Computed values

hybrid DFT (HSE06) gives Pd2Ni2Zn3 in R-3m an average DOS within approximately ±0.2 eV of the Fermi level of 0.327 states/eV per atom.
PET-OMat-S (machine-learned potential) gives Y₃CoTe(010) surface in #11 (7.8-Å-thick slab) a surface energy per unit area of 0.83 J m⁻².
DFT (r2SCAN) gives a neutral missing chromium atom in CrNi₆Sb in #123 (32 atoms per supercell) an average nearest-neighbor outward relaxation at the defect site of -0.042 Å and a displacement d_max of the most displaced host atom of 0.070 Å.
In experiments on HfGeO4 (I41/a), the volume is 10.34 Å³/atom (diffraction). DFT (PBEsol) gives HfGeO4 in Cmmm an average volume per atom of 10.9 Å3/atom.
DFT (r2SCAN) gives a neutral P vacancy in Ca5P3H in P63/mcm (36-atom cell) an average nearest-neighbor outward relaxation at the defect site of 0.039 Å and a displacement d_max of the most displaced host atom of 0.138 Å.
DFT (PBEsol) predicts that W₂CrPdN in #123 has an average volume per atom of 12.7 Å3/atom.
DFT-LDA predicts that MnNi₃Ga₂(11-20) surface in #164 (8.1-Å-thick slab) (remark: doubtful: it includes the strain energy of another functional's geometry) has a surface energy per unit area of 2.06 J m⁻².
HISS predicts that a sheet of CrS₂ (chromium disulfide) in #160 (layer count 3) has a CBM effective mass of 0.50 mₑ.
hybrid DFT (HSE06) gives substitutional ruthenium on the cobalt site (11-fold site) in Co₃Ga₄ in #166 (site fraction 1/12) an average DOS within approximately ±0.4 eV of the Fermi level of 0.424 states/eV per atom.
DFT (PBEsol) gives Sr₃PSb in #59 a direction-averaged hole mass m_h (harmonic mean) of 0.692 mₑ, a G_VRH of 22.40 GPa, a VRH Young's modulus of 55.97 GPa, a largest normal-mode wavenumber at the simulation cell's Brillouin-zone center of 226.0 cm^-1, a ν_H of 0.249 and a longitudinal wave speed c_L in a polycrystal of 4.020 km s⁻¹.
DFT (r2SCAN) predicts that the (100) surface of BaZnGe3 in I4mm (7.1 Å film) has a mean nearest-neighbor separation of 2.750 Å, a slab thickness between the outermost nuclei of 4.734 Å and a smallest interatomic separation of 2.536 Å.
hybrid DFT (HSE06) predicts that IrRhAl₂(110) surface in #225 (4.2-Å-thick slab) (remark: doubtful: it includes the strain energy of another functional's geometry) has a surface energy per unit area of 2.35 J m⁻².
DFT (PBEsol) gives LaO3 in Cmcm an average DOS within approximately ±0.2 eV of the Fermi level of 0.172 states/eV per atom, a G_VRH of 34.85 GPa, a VRH Young's modulus of 94.42 GPa, a ν_H of 0.355, a longitudinal wave speed c_L in a polycrystal of 5.111 km s⁻¹ and a shear sound speed (polycrystalline) of 2.425 km s⁻¹.
hybrid DFT (HSE06) predicts that a neutral missing platinum atom in Pt₂Pd₉Ag in #123 (relative to the pure elements, supercell of 24 atoms) (remark: doubtful: it includes the strain energy of another functional's geometry) has an E_form of 1.32 eV.
optB88-vdW gives substitutional silver on the palladium site in LaPdP in #194 (site fraction 1/8) (remark: doubtful: it includes the strain energy of another functional's geometry) an energy of substitution of 1.52 eV.
PET-OMAD-S (machine-learned potential) predicts that Sc₃RuPt₂ in #164 has a softest optical mode frequency at q = 0 (negative if unstable) of 86.00 cm^-1.
HISS gives the (100) surface of NaCoF3 in Pnma (11.2 Å film) (remark: not the ground state) a valence band maximum below the vacuum level of 7.90 eV.
DFT (r2SCAN) gives V₅RhPt₄(110) surface in #123 (7.6-Å-thick slab) a mean nearest-neighbor separation of 2.581 Å, a slab thickness between the outermost nuclei of 5.681 Å and a smallest interatomic separation of 2.476 Å.
DFT (r2SCAN) gives rock-salt gallium(III) nitride an a-axis lattice constant of 4.217 Å.
hybrid DFT (HSE06) gives a (100) slab of ScTaO₄ (scandium orthotantalate) in #31 (3.9-Å-thick slab) a valence band maximum below the vacuum level of 8.69 eV.
DFT (PBEsol) gives a neutral missing arsenic atom (next to 3 Ga and 1 In) in In₆GaAs₂Sb₅ in #8 (relative to the pure elements, supercell of 42 atoms) an E_form of 1.74 eV.
DFT (r2SCAN) gives a neutral missing aluminum atom (next to 4 P) in Al₃B₂P₃As₂ in #160 (70 atoms per supercell) an average nearest-neighbor outward relaxation at the defect site of -0.294 Å and a displacement d_max of the most displaced host atom of 0.335 Å.
PBEsol+DMFT predicts that a neutral missing iodine atom (next to 1 Zr) in CuZrI₆ in #5 (32 atoms per supercell) has a largest long-lived d-shell local moment in the paramagnetic state of 0.004 Bohr magnetons and a largest equal-time local magnetic moment of any d shell of 0.118 Bohr magnetons.
hybrid DFT (HSE06) predicts that InBN₂(110) surface in #122 (4.8-Å-thick slab) has an electron affinity (EA) of 3.70 eV.